CCl₃F₃Si (C2/m) was studied in SOGGA, where its calculated direct band gap equals 6.285 eV.
ZrSe₃ (Cmcm) (-2% isotropic strain within the (010) plane) was studied in HSE06+D3(BJ), where its calculated direct band gap equals 1.079 eV.
orthorhombic GeS was studied in optB88-vdW, where its calculated direct band gap equals 1.051 eV. Experimentally, it has a smallest direct gap of 1.6 eV (single crystal, room-temperature absorption).
Mg₂BeS₂Te (Cmc2₁) was studied in HSE, where its calculated direct band gap equals 3.951 eV.
Within GGA-PBEsol, Rb₂KAu₃Sb₂ (R3̄m) is found to have a calculated direct band gap of 1.193 eV.
LaCdPSe (R-3m) (on the lattice of LaCdPS) was studied in TASK, where its calculated direct band gap equals 1.200 eV.
Within r2SCAN+rVV10, GeClF₃ (Cmc2₁) (3 GPa) is found to have a calculated direct band gap of 4.760 eV.
Cu2HgTiS4 (I-42m) was studied in r2SCAN0, where its calculated direct band gap equals 2.277 eV.
Within GGA-PBEsol, SnGeSi₄N₈ (I4̄) is found to have a calculated direct band gap of 2.726 eV.
PdSnSe₃ (C2/m) was studied in HSE, where its calculated direct band gap equals 1.755 eV.
Within PBE0@PBE, AgBi₂S₃Cl (P2₁/m) (-1% isotropic strain within the (001) plane) is found to have a calculated direct band gap of 2.730 eV.
GeSnSTe (R3m) was studied in DFT-LDA, where its calculated direct band gap equals 0.487 eV.
RbAg₂PS₄ (I4̄2m) was studied in optB88-vdW, where its calculated direct band gap equals 1.757 eV.
Within HSE, CsBi₂NbSe₆ (C2/m) is found to have a calculated direct band gap of 1.279 eV.
Li₂RaGeSe₄ (I4̄2m) (-2.4% strain along the [100] axis, no transverse cell relaxation) was studied in HSE, where its calculated direct band gap equals 2.427 eV, its hole effective mass mh* harmonically averaged over directions equals 0.809 m₀, its E_strained − E_unstrained equals 3.106 meV atom⁻¹ and its tension-positive uniaxial stress equals -1.543 GPa.
Within revTPSS, Sr₃HfTiO₇ (I4mm) (+0.75% isotropic strain within the (110) plane) is found to have a calculated direct band gap of 2.228 eV.
Bi₂TeO₆ (Cmce) was studied in DFT-LDA, where its calculated direct band gap equals 1.455 eV.
Within HSE06+D3, CaPS₃ (R3̄) (+1.5% uniaxial deformation along [11̄00]) is found to have a calculated direct band gap of 3.934 eV, an E_strained − E_unstrained of 0.927 meV atom⁻¹ and a tension-positive uniaxial stress of 0.879 GPa.
K₂HgSnSe₄ (I4̄2m) was studied in r²SCAN, where its calculated direct band gap equals 1.980 eV.
Within HSE, gurimite (Ba₃V₂O₈) (+2% isotropic strain within the (0001) plane) is found to have a calculated direct band gap of 5.566 eV, an E_strained − E_unstrained of 4.248 meV atom⁻¹ and a mean biaxial stress (tension positive) of 2.271 GPa. In the lab, unstrained Ba3V2O8 (R-3m) shows an optical gap of 3.57 eV (powder, diffuse reflectance edge).
Ag2CaI4 (C2/m) was studied in DD-r2SCANH, where its calculated direct band gap equals 4.033 eV.
CdBe₃Se₂Te₂ (R3m) was studied in r2SCAN+rVV10, where its calculated direct band gap equals 2.288 eV.
Within optB88-vdW, Pb₄MgS₂Se₃ (R3̄m) is found to have a calculated direct band gap of 0.592 eV.
Within HISS+SOC, CBrN (R3m) is found to have a calculated direct band gap of 7.645 eV.
Within HSE, Sn₅Se₂I₆ (C2/m) is found to have a calculated direct band gap of 1.881 eV.
Within HSE12s, B₄PBiSb₂ (Pmm2) is found to have a calculated direct band gap of 0.517 eV.
Within evGW0@r2SCAN, dolomite CaMgC2O6 (R-3) is found to have a calculated direct band gap of 9.865 eV.
AlAgMo₂O₈ (P3̄m1) was studied in DD-r2SCANH, where its calculated direct band gap equals 6.474 eV.
YHfTaO₆ (P3̄1c) was studied in DFT-LDA, where its calculated direct band gap equals 4.166 eV.
Within GW (G0W0@r2SCAN), CdSiP₂ (I4̄2d) (-2.4% strain along the [110] axis, no transverse cell relaxation) is found to have a calculated direct band gap of 2.013 eV. Experimentally, unstrained CdSiP2 (I-42d) has a smallest direct gap of 2.65 eV (298 K).
Within MVS, Bi₂Te₃ (Fdd2) (+2% equibiaxial strain in (100), other strain components zero) is found to have a calculated direct band gap of 1.000 eV. Experiment gives unstrained Bi2Te3 (R-3m) a smallest direct gap of 0.18 eV.
Ge₃PO₄F₃ (R3) was studied in HSE, where its calculated direct band gap equals 5.743 eV.